How well do first-principles methods describe Sm2(CN2)3 (C2/m)?

Highest zone-center phonon (calculated without LO-TO splitting)
- expt.: 2023 cm⁻¹ (infrared)
- calculated, r2SCAN: 2086 cm⁻¹